Relaxed structures from a DFT study of Nb on Pb's site in PbZrO3 (Pbam)

They can include metastable forms and reference structures, such as a clean host or a free molecule. Learned potentials proposed many of the starting structures, and made any amorphous part.

A periodic cell (NbO48Pb15Zr16, charge -4, atomic moments summing to 0.8 μB), relaxed in r2SCAN with forces of up to 0.26 eV/Å left:
80
Lattice="-5.9157 0 8.2202 5.9157 0 8.2202 0 11.8259 0" pbc="T T T"
O -0.094 8.889 1.79
O 0.329 2.655 1.86
Zr -1.428 7.402 2.027
Zr -1.497 1.577 2.095
Zr 1.449 4.435 2.114
O -0.03 5.879 2.243
O -0.207 11.605 2.157
O -1.441 1.198 4.142
Nb 0.3 2.577 4.114
O 2.011 3.937 4.077
Pb 1.889 7.486 4.09
O -1.726 7.772 4.095
O 1.227 10.09 4.111
Pb -1.232 10.556 4.095
Pb -1.426 4.585 4.176
O 2.957 5.908 5.766
Zr 1.428 4.417 6.05
O 2.91 0.024 6.066
O -3.298 6.25 6.077
Zr -1.415 7.34 6.1
O -0.238 11.547 6.081
O -3.114 0.123 6.175
Zr 4.345 1.447 6.156
Zr -1.494 1.487 6.196
O 2.783 8.72 6.227
Zr -4.383 10.352 6.183
Zr 1.529 10.361 6.152
O 0.184 6.069 6.3
O 0.313 2.621 6.375
O -2.745 3.149 6.379
O 3.206 3.125 6.435
O -0.103 8.859 6.443
O -2.955 8.942 6.459
Pb -4.171 7.343 8.042
Pb -1.231 10.331 7.967
Pb 4.145 4.418 8.135
Pb 1.632 7.239 8.128
O 4.757 1.182 8.177
Pb -4.633 1.481 8.162
O 1.78 4.76 8.163
O -1.791 7.104 8.209
O 4.139 7.07 8.201
O 1.219 10.613 8.212
O -4.723 10.68 8.224
O -1.216 1.149 8.271
Pb 1.294 1.502 8.344
Pb -1.729 4.389 8.319
O -4.175 4.747 8.251
Pb 4.679 10.476 8.511
O 2.993 2.989 9.872
O -2.748 3.09 9.937
O 0.147 2.848 9.991
O 2.903 8.856 10.07
O 2.908 0.037 10.244
O -0.058 5.864 10.219
Zr -1.429 7.392 10.227
O -3.111 8.763 10.213
O -0.13 8.969 10.154
Zr 1.564 10.351 10.236
Zr -1.564 1.463 10.289
Zr 1.461 4.44 10.276
Zr -4.378 10.369 10.294
O -2.973 0.004 10.417
O 2.79 6.066 10.425
O -2.951 5.911 10.611
O 0.004 0.017 10.691
Pb 1.804 7.383 12.236
Pb -1.078 10.277 12.241
O -1.287 1.894 12.334
O 1.365 4.247 12.321
O -1.566 7.64 12.318
O 1.389 10.034 12.328
Pb 1.129 1.447 12.393
Pb -1.617 4.501 12.366
O -0.043 11.807 13.951
Zr 1.451 4.444 14.367
O -0.153 5.767 14.383
Zr -1.415 7.394 14.402
O -0.035 8.872 14.539
O 0.248 2.772 14.586

A periodic cell (NbO48Pb15Zr16, charge +2, atomic moments summing to 0.7 μB), relaxed in r2SCAN with forces of up to 0.40 eV/Å left:
80
Lattice="-5.9157 0 8.2202 5.9157 0 8.2202 0 11.8259 0" pbc="T T T"
Zr -1.456 1.513 2.047
Zr 1.433 4.626 1.993
Zr -1.418 7.475 2.02
O -0.283 9.224 1.954
O 0.27 2.859 2.1
O 0.042 6.036 2.239
O 0.316 0.378 2.725
Nb 1.769 1.743 3.051
Pb -1.756 4.498 4.038
O -1.788 1.819 4.126
O 1.729 3.733 4.061
O -1.624 7.786 4.115
O 1.315 9.999 4.125
Pb -1.139 10.254 4.15
Pb 1.804 7.516 4.203
O 3.059 5.749 5.756
O -2.86 5.819 5.87
O 0.093 5.936 5.95
O -0.039 11.79 6.035
O -3.114 0.135 6.069
Zr -1.442 1.463 6.133
Zr 1.447 4.396 6.067
Zr -1.401 7.345 6.147
Zr -4.405 10.348 6.161
Zr 1.535 10.375 6.156
O 2.716 8.65 6.302
O 2.983 11.774 6.337
O -3.107 8.777 6.415
O -0.181 8.989 6.363
O 0.035 2.94 6.506
O -2.909 2.993 6.485
O 2.986 2.933 6.626
Pb -4.537 1.466 7.923
Pb 1.424 1.532 7.966
Pb 4.617 10.496 8.033
Pb -1.747 4.314 8.05
Pb 4.116 4.379 8.145
Pb -4.127 7.506 8.143
Pb -1.163 10.304 8.145
O -1.337 1.179 8.245
O 4.789 1.198 8.24
O -4.231 4.762 8.206
O 1.76 4.822 8.183
O -1.761 7.089 8.223
O 4.135 7.133 8.212
Pb 1.715 7.459 8.199
O 1.219 10.535 8.246
O -4.755 10.725 8.243
O 3.161 3.076 9.963
O -2.982 2.893 10.057
O 0.098 2.958 10.11
O 2.702 8.678 10.146
O -3.166 8.787 10.06
O -0.199 9.033 10.129
Zr -1.293 1.483 10.222
Zr 1.459 4.496 10.234
Zr -1.398 7.408 10.269
Zr -4.409 10.365 10.272
Zr 1.578 10.399 10.265
O -3.103 0.193 10.435
O 3.091 11.785 10.372
O 0.096 6.013 10.475
O 3.035 5.916 10.63
O 0.008 11.82 10.646
O -2.886 5.828 10.671
Pb 1.779 7.454 12.194
O -2.104 1.709 12.268
O 1.76 4.059 12.295
Pb -1.714 4.489 12.266
O -1.645 7.732 12.326
O 1.337 10.031 12.338
Pb -1.106 10.313 12.279
Pb 1.71 1.536 12.412
O -0.089 11.799 14.086
O 0.045 5.952 14.191
Zr -1.543 1.477 14.262
Zr 1.415 4.463 14.326
O 0.082 2.847 14.363
Zr -1.4 7.38 14.376
O -0.173 9.004 14.577

A periodic cell (NbO48Pb15Zr16, charge +2, atomic moments summing to 0.8 μB), relaxed in r2SCAN with forces of up to 0.21 eV/Å left:
80
Lattice="-5.9157 0 8.2202 5.9157 0 8.2202 0 11.8259 0" pbc="T T T"
O 0.099 2.86 1.8
O -0.26 9.109 1.933
Zr 1.442 4.411 2.039
Zr -1.403 7.381 2.024
O 0.053 5.933 2.288
O 0.293 0.313 2.694
O -1.357 1.931 4.105
O 1.422 3.526 4.092
Pb -1.766 4.63 4.103
Pb 1.753 7.405 4.09
O -1.664 7.705 4.105
O 1.37 9.934 4.106
Pb -1.163 10.204 4.109
Nb 0.595 1.708 4.162
O 0.267 0.272 5.528
O 2.975 5.777 5.686
O -2.903 5.838 5.839
O 0.035 5.909 5.925
O -2.797 11.682 6.034
O 3.129 11.684 6.048
Zr 4.399 1.46 6.145
Zr 1.579 10.37 6.12
Zr 1.45 4.412 6.163
Zr -1.402 7.378 6.185
Zr -4.361 10.357 6.181
Zr -1.592 1.47 6.251
O 0.145 2.787 6.295
O -0.257 9.1 6.291
O -3.186 8.649 6.361
O 2.724 8.68 6.38
O -2.878 2.974 6.498
O 3.086 2.985 6.505
O 4.769 1.023 8.233
O -1.144 1.063 8.199
Pb -4.679 1.565 8.228
Pb 1.258 1.556 8.202
Pb -1.758 4.389 8.238
Pb 4.179 4.357 8.198
O -4.179 4.795 8.242
O 1.699 4.762 8.18
O -1.779 7.054 8.229
O 4.146 7.066 8.2
Pb -4.187 7.46 8.198
Pb 1.739 7.454 8.243
Pb 4.669 10.294 8.16
O 1.169 10.656 8.18
Pb -1.239 10.309 8.279
O -4.747 10.638 8.251
O -2.829 3.001 9.931
O 3.047 2.965 9.926
O 0.145 2.837 9.99
O -3.193 8.682 10.06
O 2.737 8.659 10.057
O -0.188 8.99 10.081
Zr 4.354 1.466 10.193
Zr -1.522 1.469 10.286
Zr 1.423 4.439 10.272
Zr -1.437 7.389 10.29
Zr -4.339 10.388 10.315
Zr 1.561 10.355 10.251
O -2.769 11.674 10.369
O 3.114 11.693 10.396
O -0.049 5.868 10.471
O 0.112 0.031 10.631
O 3.011 5.839 10.576
O -2.94 5.788 10.74
Pb 1.181 1.441 12.304
O -1.29 1.788 12.327
O 1.583 4.065 12.326
Pb -1.535 4.564 12.312
Pb 1.787 7.499 12.339
O -1.657 7.732 12.324
O 1.412 9.984 12.324
Pb -1.138 10.358 12.325
O 0.12 0.038 14.018
O -0.04 5.883 14.167
Zr 1.417 4.445 14.371
Zr -1.44 7.389 14.361
O -0.192 8.992 14.555
O 0.124 2.862 14.704

A periodic cell (NbO48Pb15Zr16, charge +1, atomic moments summing to 1.6 μB), relaxed in r2SCAN with forces of up to 0.26 eV/Å left:
80
Lattice="-5.9157 0 8.2202 5.9157 0 8.2202 0 11.8259 0" pbc="T T T"
O -0.314 9.178 1.949
Zr 1.412 4.559 2.029
Zr -1.464 1.482 2.097
O 0.177 2.862 2.068
Zr -1.441 7.426 2.05
O 0.036 6.014 2.258
O 0.281 0.305 2.637
Nb 1.782 1.732 3.092
O -1.798 1.775 4.146
O 1.708 3.757 4.097
Pb -1.796 4.46 4.087
O -1.647 7.773 4.133
O 1.292 9.965 4.141
Pb -1.162 10.261 4.126
Pb 1.777 7.482 4.197
O 3.019 5.75 5.78
O -2.925 5.838 5.837
O 0.04 5.894 5.988
O -0.081 11.747 5.988
O -3.124 0.109 6.107
Zr 4.338 1.443 6.099
Zr 1.421 4.373 6.108
Zr -1.456 1.44 6.15
Zr -1.43 7.328 6.168
Zr -4.439 10.328 6.183
Zr 1.5 10.365 6.175
O 2.688 8.634 6.338
O 2.994 11.712 6.298
O -3.14 8.758 6.438
O -0.199 8.949 6.408
O 0.04 2.895 6.544
O -2.89 3.012 6.496
O 2.982 2.934 6.652
Pb -4.611 1.423 8.013
Pb 1.338 1.564 8.128
Pb -1.77 4.28 8.138
Pb 4.579 10.442 8.14
Pb 4.097 4.345 8.203
O -4.242 4.765 8.224
O 1.737 4.806 8.219
O -1.797 7.053 8.241
O 4.116 7.102 8.232
Pb 1.691 7.433 8.212
Pb -4.162 7.456 8.182
Pb -1.199 10.306 8.154
O -1.309 1.127 8.259
O 4.772 1.139 8.254
O 1.178 10.566 8.262
O -4.797 10.718 8.258
O -2.948 2.937 10.03
O 3.094 3.02 9.961
O 0.083 2.915 10.076
O -3.212 8.72 10.08
O 2.678 8.656 10.135
O -0.241 9.033 10.139
Zr -1.377 1.444 10.257
Zr 1.424 4.463 10.272
Zr -1.433 7.391 10.291
Zr -4.416 10.364 10.298
Zr 1.544 10.37 10.288
O -3.016 0.037 10.449
O 3.093 11.715 10.365
O 0.063 5.987 10.489
O 0.027 0.021 10.702
O -2.909 5.818 10.695
O 3.014 5.875 10.661
O -2.085 1.708 12.317
O 1.714 4.03 12.321
Pb -1.751 4.48 12.304
Pb 1.767 7.413 12.254
O -1.674 7.72 12.345
Pb -1.148 10.339 12.296
O 1.34 10.007 12.356
Pb 1.6 1.465 12.477
O -0.061 0.003 14.023
O 0.019 5.941 14.202
O 0.08 2.821 14.412
Zr 1.387 4.442 14.363
Zr -1.432 7.367 14.395
O -0.212 9.002 14.599

A periodic cell (NbO48Pb15Zr16, charge -1), relaxed in r2SCAN with forces of up to 0.41 eV/Å left:
80
Lattice="-5.9157 0 8.2202 5.9157 0 8.2202 0 11.8259 0" pbc="T T T"
O -0.071 8.829 1.749
Zr 1.462 4.389 2.09
Zr -1.416 7.354 2.079
O 0.279 2.604 2.156
O -0.136 5.716 2.284
O -0.148 11.633 2.268
O -1.664 1.321 4.039
Pb 1.808 7.449 4.114
O -1.759 7.693 4.1
O 1.42 9.969 4.079
O 1.631 3.809 4.158
Pb -1.54 4.381 4.181
Pb -1.21 10.582 4.169
Nb 0.369 2.1 4.315
O 0.193 0.211 5.526
O 2.896 5.934 5.733
O -0.1 5.812 5.922
O -3.153 6.081 5.999
Zr 4.408 1.492 6.139
Zr -1.505 1.562 6.149
Zr -1.428 7.417 6.148
Zr 1.568 10.406 6.112
O 3.096 11.758 6.087
Zr 1.482 4.481 6.172
Zr -4.341 10.368 6.156
O -2.823 11.706 6.18
O -2.739 3.182 6.271
O -0.23 9.075 6.298
O 0.309 2.774 6.392
O 3.231 3.142 6.407
O 2.785 8.763 6.358
O -3.088 8.775 6.501
Pb -4.173 7.442 8.146
O 1.091 10.727 8.145
O -1.104 1.104 8.222
O 4.824 1.227 8.19
Pb -4.658 1.44 8.203
Pb 4.222 4.42 8.193
O 1.785 4.743 8.194
O -1.735 6.997 8.208
O 4.157 7.002 8.21
Pb -1.308 10.362 8.169
O -4.722 10.715 8.201
Pb 1.277 1.444 8.251
Pb -1.709 4.46 8.274
O -4.236 4.601 8.275
Pb 4.707 10.294 8.347
Pb 1.77 7.423 8.386
O 2.929 8.89 9.896
O 0.261 2.745 10.041
O -2.687 3.13 10.039
O -3.093 8.741 9.979
O -0.057 8.853 10.021
O 2.83 0.065 10.131
O 3.206 3.176 10.114
Zr 4.348 1.45 10.225
Zr 1.51 10.345 10.236
Zr -1.533 1.45 10.258
Zr 1.434 4.444 10.286
O -0.206 5.729 10.325
Zr -1.44 7.392 10.261
Zr -4.379 10.368 10.294
O -2.949 11.816 10.309
O 2.669 6.178 10.413
O -3.066 5.891 10.677
O -0.045 11.757 10.67
Pb 1.159 1.54 12.292
O -1.271 1.836 12.309
O 1.368 4.206 12.319
Pb -1.628 4.46 12.31
O -1.652 7.709 12.31
O 1.449 10.012 12.3
Pb 1.766 7.338 12.372
Pb -1.13 10.392 12.402
O 0.058 11.821 13.97
O -0.152 5.803 14.282
Zr 1.416 4.455 14.38
Zr -1.447 7.405 14.392
O 0.263 2.748 14.562
O -0.116 8.937 14.579

A periodic cell (NbO48Pb15Zr16, charge -1), relaxed in r2SCAN with forces of up to 0.14 eV/Å left:
80
Lattice="-5.9157 0 8.2202 5.9157 0 8.2202 0 11.8259 0" pbc="T T T"
O 0.028 2.921 1.667
O -0.234 8.992 1.88
Zr -1.478 1.444 2.107
Zr -1.426 7.324 2.088
Zr 1.443 4.362 2.156
O 0.03 5.882 2.312
O -0.031 11.788 2.267
Pb -1.189 10.394 4.02
O -1.76 1.813 4.101
O 1.683 3.672 4.138
Pb 1.766 7.41 4.111
O -1.685 7.772 4.12
O 1.313 9.98 4.1
Pb -1.716 4.398 4.187
Nb 1.483 1.891 5.44
O 0.139 0.252 5.67
O 2.949 5.92 5.739
O 2.773 0.22 5.857
O -2.86 5.796 5.881
O 0.07 6.064 5.911
O -0.202 3.125 6.053
Zr 1.487 10.374 6.121
O -2.89 11.721 6.071
Zr -1.533 1.479 6.15
Zr 1.435 4.475 6.241
Zr -1.408 7.406 6.172
Zr -4.387 10.345 6.175
O 3.159 3.097 6.265
O -3.214 8.653 6.362
O 2.75 8.794 6.373
O -0.252 9.139 6.351
O -2.986 2.93 6.632
O -1.108 1.145 8.21
O 4.464 1.145 8.21
Pb -1.809 4.348 8.222
O 1.7 4.774 8.245
O -1.771 7.098 8.231
O 4.124 7.079 8.238
Pb -4.193 7.466 8.243
O -4.704 10.542 8.228
O 1.196 10.678 8.195
Pb -4.582 1.626 8.255
Pb 4.236 4.282 8.338
O -4.196 4.816 8.291
Pb 1.749 7.429 8.252
Pb 4.753 10.316 8.308
Pb -1.273 10.383 8.271
Pb 1.397 1.454 8.431
O -2.921 2.925 9.85
O 3.073 3.061 9.993
O 0.071 2.931 10.107
O -3.202 8.673 10.091
O 2.713 8.673 10.077
O -0.25 9.039 10.085
Zr -1.514 1.472 10.29
Zr 1.421 4.457 10.323
Zr -1.441 7.36 10.291
Zr -4.366 10.404 10.308
Zr 1.535 10.354 10.264
O -2.825 11.702 10.306
O 0.074 6.01 10.441
O 3.057 11.663 10.527
O 2.99 5.87 10.642
O -2.917 5.784 10.713
O 0.015 11.805 10.674
Pb 1.27 1.471 12.257
O -1.319 1.832 12.312
Pb 1.799 7.428 12.348
O -1.619 7.753 12.337
O 1.309 9.945 12.33
Pb -1.145 10.318 12.268
O 1.621 4.037 12.386
Pb -1.724 4.433 12.467
O 0.021 0.001 14.058
O -0.002 5.933 14.243
Zr -1.437 1.455 14.395
Zr 1.425 4.465 14.435
Zr -1.439 7.396 14.395
O -0.204 8.989 14.615
O 0.098 2.903 14.754

A periodic cell (NbO48Pb15Zr16, charge +2, atomic moments summing to 0.8 μB), relaxed in r2SCAN:
80
Lattice="-5.9157 0 8.2202 5.9157 0 8.2202 0 11.8259 0" pbc="T T T"
O -0.101 8.971 1.848
O 0.356 2.56 1.989
Zr -1.412 7.372 2.031
Zr 1.462 4.412 2.077
Zr 1.5 10.348 2.101
O -0.097 5.767 2.281
O -0.078 11.819 2.512
Nb 0.876 1.422 3.682
Pb -1.763 4.496 4.011
O -1.236 1.958 4.056
O 1.499 3.546 4.125
O -1.652 7.743 4.1
O 1.336 9.941 4.12
Pb 1.75 7.369 4.204
Pb -1.24 10.177 4.159
O 0.485 0.492 5.343
O 2.983 5.821 5.734
O -2.923 5.894 5.856
O 0.082 5.954 5.909
O -2.656 11.671 5.99
Zr 4.382 1.485 6.146
Zr -1.479 1.564 6.121
Zr 1.449 4.356 6.095
Zr 1.613 10.378 6.119
O 3.224 11.613 6.105
Zr -1.386 7.353 6.175
Zr -4.285 10.428 6.165
O -0.292 9.163 6.28
O -2.854 2.982 6.353
O -3.19 8.673 6.356
O 2.73 8.708 6.388
O 3.05 2.978 6.496
O 0.008 2.988 6.644
Pb -4.681 1.539 8.101
Pb 4.138 4.408 8.148
Pb 4.709 10.317 8.136
O 1.12 10.714 8.133
O -1.259 1.09 8.211
O 4.767 1.18 8.232
Pb -1.684 4.375 8.177
O 1.755 4.762 8.193
O 4.164 7.042 8.204
O -1.762 7.079 8.219
Pb -4.144 7.504 8.19
Pb -1.231 10.303 8.243
O -4.63 10.697 8.244
Pb 1.189 1.566 8.264
O -4.247 4.635 8.261
Pb 1.754 7.45 8.28
O 2.863 8.827 9.965
O -3.055 8.853 10.019
O -0.061 8.858 9.996
O 0.214 2.758 10.09
O -2.635 3.211 10.067
O 3.182 3.156 10.056
Zr 4.275 1.454 10.21
Zr 1.416 4.486 10.246
O 2.825 0.088 10.346
Zr -1.594 1.452 10.292
Zr -1.442 7.418 10.295
Zr 1.49 10.348 10.25
O -0.169 5.777 10.429
O -0.173 11.706 10.542
O 2.874 5.994 10.589
O -3.066 5.904 10.747
O -3.389 0.436 10.799
Pb -1.627 4.477 12.185
Pb 1.142 1.594 12.263
O -1.245 1.796 12.331
O 1.573 4.1 12.313
O -1.627 7.755 12.332
O 1.391 10.039 12.319
Pb 1.788 7.429 12.429
Pb -1.111 10.352 12.49
O 0.143 0.059 14.102
O 0.048 5.966 14.213
Zr 1.427 4.458 14.381
Zr -1.42 7.363 14.365
O 0.126 2.868 14.589
O -0.199 9.041 14.574

A periodic cell (NbO96Pb31Zr32, charge +3), relaxed in r2SCAN:
160
Lattice="0 11.8259 -8.2202 0 -11.8259 -8.2202 -11.8314 0 -8.2202" pbc="T T T"
Zr -10.388 -1.508 -22.558
O -9.4 0.551 -21.886
Nb -10.919 1.455 -20.968
O -10.515 -1.9 -20.535
O -10.355 3.292 -20.513
O -11.269 0.514 -19.319
O -5.826 0.032 -18.852
O -11.749 5.893 -18.756
O -11.797 -5.855 -18.658
Zr -10.421 -7.39 -18.514
Zr -10.228 -1.458 -18.53
O -8.628 -0.199 -18.54
Zr -7.428 1.465 -18.486
Zr -10.369 4.344 -18.478
O -9.113 -3.118 -18.256
O -6.157 -2.789 -18.298
O -5.74 2.841 -18.206
O -8.744 2.989 -18.116
O -11.805 2.967 -17.993
Pb -10.599 -10.341 -16.57
Pb -7.596 -7.474 -16.501
Pb -7.167 -1.482 -16.468
O -10.699 -1.151 -16.502
Pb -4.713 1.507 -16.46
O -10.071 4.791 -16.469
O -7.722 7.038 -16.453
O -10.152 -7.13 -16.401
O -7.731 -4.821 -16.424
Pb -10.087 -4.381 -16.441
O -4.747 -1.181 -16.439
O -7.054 1.099 -16.419
Pb -10.58 1.539 -16.4
Pb -7.644 4.368 -16.413
Pb -10.08 7.421 -16.418
O -9.06 -3.113 -14.658
O -3.104 -3.067 -14.664
O -11.654 2.805 -14.668
O -8.599 -8.641 -14.635
O -6.075 -2.9 -14.58
O -0.167 -2.788 -14.599
O -5.701 2.784 -14.616
O -8.678 3.1 -14.623
O -2.733 3.144 -14.596
O -8.986 8.888 -14.633
O -11.502 -9.246 -14.487
Zr -1.654 1.445 -14.472
Zr -10.357 -7.437 -14.406
Zr -4.476 -7.384 -14.404
Zr -7.362 -4.432 -14.376
Zr -10.307 -1.485 -14.405
Zr -4.414 -1.504 -14.387
Zr -7.454 1.442 -14.376
Zr -10.426 4.45 -14.394
Zr -4.517 4.454 -14.379
Zr -7.343 7.385 -14.375
Zr -7.451 -10.301 -14.313
O -8.904 0.009 -14.273
O -6.025 -6.019 -14.167
O -3.021 0.011 -14.241
O -5.959 5.886 -14.249
O -8.928 5.955 -14.052
O -2.992 -5.891 -14.018
O -5.945 -0.038 -13.982
O -2.976 5.92 -13.998
O -8.963 -5.99 -13.852
O -0.063 0.059 -13.904
Pb -7.452 -7.269 -12.379
Pb -10.683 1.45 -12.369
Pb -4.791 1.491 -12.381
O -1.158 1.883 -12.399
Pb -7.724 4.418 -12.365
Pb -1.767 4.493 -12.415
Pb -4.727 -10.358 -12.323
O -7.149 -9.969 -12.287
O -4.296 -7.767 -12.334
Pb -1.805 -7.408 -12.347
Pb -10.075 -4.461 -12.268
Pb -4.155 -4.44 -12.264
O -7.565 -4.094 -12.327
O -1.649 -4.037 -12.337
O -10.484 -1.789 -12.335
O -4.54 -1.839 -12.312
Pb -1.275 -1.63 -12.272
Pb -7.057 -1.495 -12.269
O -7.225 1.832 -12.32
O -10.218 4.087 -12.346
O -4.339 4.08 -12.333
Pb -10.054 7.339 -12.284
Pb -4.101 7.393 -12.317
O -7.557 7.721 -12.322
O -4.604 9.982 -12.322
Pb -7.063 10.316 -12.186
O -8.875 -6.032 -10.764
O -2.921 -5.921 -10.652
O -11.799 0.007 -10.613
O -5.843 0.037 -10.594
O -8.873 5.891 -10.622
O -2.915 5.863 -10.614
O -5.925 -5.925 -10.501
O -2.698 -0.142 -10.461
O -8.829 -0.048 -10.422
O -5.897 5.925 -10.416
Zr -4.485 -7.387 -10.275
Zr -7.35 -4.45 -10.279
Zr -1.428 -4.433 -10.263
Zr -10.281 -1.477 -10.279
Zr -4.314 -1.431 -10.273
Zr -7.452 1.46 -10.255
Zr -1.475 1.548 -10.305
Zr -4.495 4.438 -10.288
Zr -7.332 7.348 -10.268
Zr -1.377 7.322 -10.288
Zr -4.357 10.348 -10.261
O -0.308 -2.638 -10.151
O -2.781 -8.745 -10.068
O -9.103 -3.162 -10.051
O -6.109 -2.833 -10.058
O -11.673 2.825 -10.085
O -3.178 -3.134 -10.043
O -5.79 2.856 -9.963
O -2.832 2.967 -10.049
O -8.723 3.069 -10.046
O -3.134 8.698 -10.036
O -0.181 9.002 -10.017
Pb -1.769 -7.401 -8.279
O -1.15 1.01 -8.283
Pb -1.246 10.264 -8.307
O -1.184 -10.654 -8.229
O -4.126 -7.049 -8.223
O -1.727 -4.768 -8.214
Pb -4.19 -4.345 -8.169
Pb -7.076 -1.555 -8.22
Pb -1.274 -1.523 -8.171
O -4.691 -1.169 -8.228
O -10.613 -1.074 -8.178
O -7.217 1.147 -8.164
Pb -4.738 1.528 -8.208
Pb -1.7 4.368 -8.244
O -4.179 4.747 -8.222
O -1.732 7.059 -8.226
Pb -4.143 7.439 -8.246
O -6.03 -2.909 -6.48
O -3.124 -3.099 -6.372
O -0.148 -2.876 -6.376
O -5.751 2.789 -6.375
O -2.774 3.075 -6.439
Zr -1.396 -4.474 -6.152
Zr -1.549 1.437 -6.211
Zr -1.45 7.361 -6.173
Zr -4.402 -1.484 -6.145
O -3.009 0.016 -6.038
O -0.048 5.883 -6.014
O -0.052 -6.06 -5.904
O -6.059 -0.084 -5.843
O -0.025 -0.033 -5.822
O -1.618 -4.102 -4.099
Pb -1.145 -1.497 -4.111
O -1.335 1.793 -4.15
O -2.896 -0.063 -2.189
Zr -1.539 1.465 -2.099

A periodic cell (NbO96Pb31Zr32, charge +1, atomic moments summing to 1.6 μB), relaxed in r2SCAN:
160
Lattice="0 11.8259 -8.2202 0 -11.8259 -8.2202 -11.8314 0 -8.2202" pbc="T T T"
Zr -10.278 -1.401 -22.556
O -11.678 0.191 -22.012
O -10.461 -1.904 -20.551
Nb -11.225 1.849 -20.55
O -10.157 3.703 -20.55
O -11.679 0.191 -19.089
O -5.841 0.02 -18.881
O -11.783 5.88 -18.718
O -11.805 -5.886 -18.641
O -8.743 -0.08 -18.571
Zr -10.402 -7.377 -18.495
Zr -10.279 -1.401 -18.545
Zr -7.423 1.47 -18.51
O -11.607 2.762 -18.506
Zr -10.342 4.418 -18.506
O -9.084 -3.081 -18.257
O -6.108 -2.802 -18.284
O -5.704 2.832 -18.227
O -8.647 3.069 -18.168
Pb -7.629 -7.461 -16.48
Pb -10.08 -4.364 -16.487
Pb -7.134 -1.501 -16.483
O -10.668 -1.088 -16.466
Pb -4.689 1.525 -16.459
O -10.084 4.731 -16.465
Pb -10.553 -10.329 -16.443
O -10.084 -7.095 -16.416
O -7.704 -4.771 -16.432
O -4.723 -1.177 -16.444
O -7.05 1.109 -16.439
Pb -10.553 1.497 -16.438
Pb -7.628 4.364 -16.401
O -7.704 7.055 -16.448
Pb -10.079 7.462 -16.392
O -8.646 -8.756 -14.711
O -5.718 2.836 -14.65
O -2.773 3.065 -14.669
O -9.081 -3.129 -14.628
O -3.153 -3.128 -14.635
O -6.105 -2.831 -14.597
O -0.229 -2.719 -14.597
O -11.609 2.8 -14.612
O -8.673 3.075 -14.638
O -9.081 8.746 -14.624
Zr -7.422 -10.356 -14.371
O -11.607 -9.064 -14.375
Zr -10.343 -7.408 -14.375
Zr -4.474 -7.372 -14.382
Zr -7.335 -4.439 -14.386
Zr -10.281 -1.464 -14.394
Zr -4.373 -1.491 -14.392
Zr -1.564 1.448 -14.428
Zr -7.42 1.46 -14.388
Zr -10.401 4.449 -14.386
Zr -4.483 4.456 -14.379
Zr -7.332 7.387 -14.384
O -2.865 -0.098 -14.266
O -8.851 -0.003 -14.279
O -8.741 11.746 -14.313
O -11.785 -5.947 -14.164
O -5.921 -5.926 -14.201
O -11.805 5.939 -14.24
O -5.888 5.938 -14.249
O -2.917 -5.918 -14.011
O -11.807 -0.007 -14.004
O -5.865 0.008 -14.006
O -8.85 5.896 -14.042
O -2.91 5.886 -14.014
O -8.859 -5.98 -13.909
Pb -4.711 -10.385 -12.331
O -7.206 -10.001 -12.33
O -4.268 -7.736 -12.33
Pb -1.78 -7.351 -12.331
Pb -7.572 -7.34 -12.331
Pb -10.03 -4.401 -12.329
Pb -4.105 -4.433 -12.329
O -7.553 -4.062 -12.33
O -1.615 -4.064 -12.33
O -4.565 -1.852 -12.33
O -10.461 -1.806 -12.33
Pb -7.039 -1.488 -12.33
Pb -1.151 -1.441 -12.331
Pb -10.645 1.475 -12.331
Pb -4.749 1.469 -12.33
O -7.209 1.831 -12.33
O -1.5 1.807 -12.33
O -10.18 4.083 -12.33
O -4.285 4.076 -12.331
Pb -7.716 4.457 -12.331
Pb -1.781 4.48 -12.331
Pb -10.029 7.419 -12.33
Pb -4.082 7.425 -12.33
O -7.556 7.731 -12.33
O -4.541 9.98 -12.33
Pb -7.04 10.352 -12.33
O -8.857 -5.981 -10.752
O -11.808 -0.006 -10.656
O -5.866 0.007 -10.655
O -2.917 -5.919 -10.65
O -8.85 5.895 -10.618
O -2.909 5.885 -10.647
O -5.92 -5.924 -10.458
O -2.868 -0.097 -10.395
O -8.852 -0.003 -10.381
O -5.888 5.939 -10.413
Zr -1.505 -10.351 -10.283
Zr -4.474 -7.372 -10.278
Zr -7.335 -4.439 -10.274
Zr -1.406 -4.418 -10.281
Zr -10.281 -1.464 -10.266
Zr -4.374 -1.491 -10.268
Zr -7.421 1.46 -10.273
Zr -4.483 4.456 -10.283
Zr -7.333 7.386 -10.276
Zr -1.376 7.35 -10.284
Zr -4.349 10.356 -10.276
Zr -1.565 1.448 -10.233
O -6.107 -2.83 -10.064
O -0.231 -2.718 -10.063
O -3.131 8.701 -10.06
O -2.751 -8.737 -10.018
O -9.083 -3.13 -10.034
O -3.156 -3.13 -10.028
O -11.612 2.802 -10.048
O -5.718 2.836 -10.013
O -8.675 3.074 -10.023
O -2.774 3.064 -9.992
O -0.167 9.002 -10.032
Pb -1.226 10.269 -8.265
O -1.11 -10.682 -8.207
Pb -1.753 -7.416 -8.241
O -4.108 -7.02 -8.222
O -1.738 -4.762 -8.216
Pb -4.155 -4.376 -8.195
Pb -1.225 -1.557 -8.173
Pb -7.134 -1.501 -8.176
O -4.723 -1.176 -8.216
O -10.669 -1.088 -8.195
O -7.049 1.11 -8.222
O -1.111 1.145 -8.234
Pb -4.689 1.525 -8.203
Pb -1.753 4.409 -8.201
O -4.108 4.805 -8.219
O -1.738 7.063 -8.225
Pb -4.154 7.449 -8.245
O -3.128 -3.122 -6.382
O -6.105 -2.803 -6.377
O -0.164 -2.826 -6.41
O -5.702 2.83 -6.432
O -2.749 3.09 -6.421
Zr -1.376 -4.475 -6.157
Zr -4.349 -1.47 -6.164
Zr -1.504 1.475 -6.157
Zr -1.405 7.407 -6.16
O -2.906 -0.02 -6.034
O -5.841 0.019 -5.779
O -1.6 -4.09 -4.11
Pb -1.14 -1.459 -4.11
O -1.313 1.824 -4.11
O -2.906 -0.021 -2.186
